{"compound": "InRhPdZn", "space_group": "F-43m, cubic", "system": "in the CdRhPdZn lattice", "method": "optB88-vdW", "electronic density of states near the Fermi level (within about 0.2 eV) [states/eV per atom]": 0.503, "avg. Fermi velocity vF [10⁵ m/s]": 5.308}
{"compound": "Ti3Pt4", "space_group": "I4/mmm, tetragonal", "method": "r²SCAN", "electronic density of states near the Fermi level (within about 0.2 eV) [states/eV per atom]": 0.676}
{"compound": "LaPd2Al", "space_group": "R-3m, rhombohedral", "method": "GGA-PBEsol", "electronic density of states near the Fermi level (within about 0.2 eV) [states/eV per atom]": 0.544, "avg. Fermi velocity vF [10⁵ m/s]": 5.263, "polycrystalline shear modulus in the Voigt-Reuss-Hill approximation [GPa]": 32.51, "polycrystalline Young's modulus (Hill) [GPa]": 87.35, "elastic constant C11 [GPa]": 157.4, "elastic constant C12 [GPa]": 73.82}
{"compound": "Ti4ZnInN2", "space_group": "P-6m2", "system": "-1% uniaxial strain along [1-100]", "method": "AM05", "electronic density of states near the Fermi level (within about 0.2 eV) [states/eV per atom]": 0.482}
{"compound": "TaNi2", "space_group": "P6/mmm, hexagonal", "method": "GGA-PBEsol", "electronic density of states near the Fermi level (within about 0.2 eV) [states/eV per atom]": 1.286, "avg. Fermi velocity vF [10⁵ m/s]": 3.311}
{"compound": "Zr3Ga", "space_group": "P63/mmc", "method": "r²SCAN", "electronic density of states near the Fermi level (within about 0.2 eV) [states/eV per atom]": 0.825}
{"compound": "RbCO3", "space_group": "R-3c", "system": "-1.2% biaxial strain in the (11-20) plane", "method": "DFT-LDA", "remark": "doubtful: the average over energy may be far from the value at the Fermi level itself, and can even change the other way", "electronic density of states near the Fermi level (within about 0.2 eV) [states/eV per atom]": 1.098}
{"compound": "ZrTiNi2Ge4", "space_group": "P4mm, tetragonal", "method": "PBEsol+SOC", "electronic density of states near the Fermi level (within about 0.2 eV) [states/eV per atom]": 0.703}
{"compound": "CuHf2Bi3", "space_group": "P-4m2, tetragonal", "method": "GGA-PBEsol", "electronic density of states near the Fermi level (within about 0.2 eV) [states/eV per atom]": 0.617, "polycrystalline shear modulus in the Voigt-Reuss-Hill approximation [GPa]": 43.92, "polycrystalline Young's modulus (Hill) [GPa]": 113.6, "elastic constant C11 [GPa]": 131.1, "elastic constant C12 [GPa]": 79.15, "elastic constant C13 [GPa]": 62.59}
{"compound": "Sc2PC", "space_group": "R-3m, rhombohedral", "method": "SCAN", "electronic density of states near the Fermi level (within about 0.2 eV) [states/eV per atom]": 0.290, "avg. Fermi velocity vF [10⁵ m/s]": 6.581}
{"compound": "MgCuSi", "space_group": "P4/nmm, tetragonal", "method": "HSE", "electronic density of states near the Fermi level (within about 0.2 eV) [states/eV per atom]": 0.232}
{"compound": "In4N3P", "space_group": "P3m1, trigonal", "method": "DFT-LDA", "electronic density of states near the Fermi level (within about 0.2 eV) [states/eV per atom]": 0.106}
{"compound": "B2 LaZn", "method": "mBEEF", "electronic density of states near the Fermi level (within about 0.2 eV) [states/eV per atom]": 1.025, "avg. Fermi velocity vF [10⁵ m/s]": 4.005}
{"compound": "silver (Ag)", "space_group": "R-3m, rhombohedral", "method": "WC", "electronic density of states near the Fermi level (within about 0.2 eV) [states/eV per atom]": 0.280}
{"compound": "VPbO2", "space_group": "R-3m", "method": "HSE", "remark": "doubtful: the cells may be in different spin or electronic states, so their differences needn't come from the stated change", "electronic density of states near the Fermi level (within about 0.2 eV) [states/eV per atom]": 0.105, "degree of spin polarisation around EF [%]": 23.52}
{"compound": "EuFeGe3", "space_group": "I4mm", "method": "r²SCAN", "electronic density of states near the Fermi level (within about 0.2 eV) [states/eV per atom]": 0.910, "degree of spin polarisation around EF [%]": 15.27, "polycrystalline shear modulus in the Voigt-Reuss-Hill approximation [GPa]": 38.44, "polycrystalline Young's modulus (Hill) [GPa]": 98.33, "elastic constant C11 [GPa]": 122.2, "elastic constant C12 [GPa]": 47.27}
{"compound": "SrCaIr4Ge4", "space_group": "Cmmm, orthorhombic", "system": "biaxially strained by +0.5% in the (001) plane", "method": "SCAN", "electronic density of states near the Fermi level (within about 0.2 eV) [states/eV per atom]": 0.244, "energy relative to the unstrained structure [meV/atom]": 0.703, "mean in-plane stress σ∥ (positive = tensile) [GPa]": 1.295}
{"compound": "L21 TiCo2Al", "experimental value": "ordered moment = 0.35 μB (for Co)", "method": "BLYP", "electronic density of states near the Fermi level (within about 0.2 eV) [states/eV per atom]": 0.436, "avg. Fermi velocity vF [10⁵ m/s]": 3.243, "degree of spin polarisation around EF [%]": 84.44, "largest on-site spin moment [μ_B]": 0.615}
{"compound": "Ni3InSn2", "space_group": "P6/mmm", "method": "rSCAN", "remark": "doubtful", "electronic density of states near the Fermi level (within about 0.2 eV) [states/eV per atom]": 0.347}
{"compound": "Mg2YCo2", "space_group": "I4/mmm, tetragonal", "method": "GGA-PBEsol", "electronic density of states near the Fermi level (within about 0.2 eV) [states/eV per atom]": 1.072, "degree of spin polarisation around EF [%]": -48.59, "largest on-site spin moment [μ_B]": 0.285}
{"compound": "Ta2MoSi2", "space_group": "P4/mbm, tetragonal", "method": "vdW-DF-C09", "electronic density of states near the Fermi level (within about 0.2 eV) [states/eV per atom]": 0.573}
{"compound": "ScHfTi2O4", "space_group": "P2/m, monoclinic", "method": "WC", "electronic density of states near the Fermi level (within about 0.2 eV) [states/eV per atom]": 0.541}
{"compound": "Ta2GaC MAX phase", "space_group": "P63/mmc, hexagonal", "method": "r2SCAN+rVV10", "electronic density of states near the Fermi level (within about 0.2 eV) [states/eV per atom]": 0.350}
{"compound": "Zr3ScAu4", "space_group": "I4mm", "method": "GGA-PBEsol", "electronic density of states near the Fermi level (within about 0.2 eV) [states/eV per atom]": 0.620}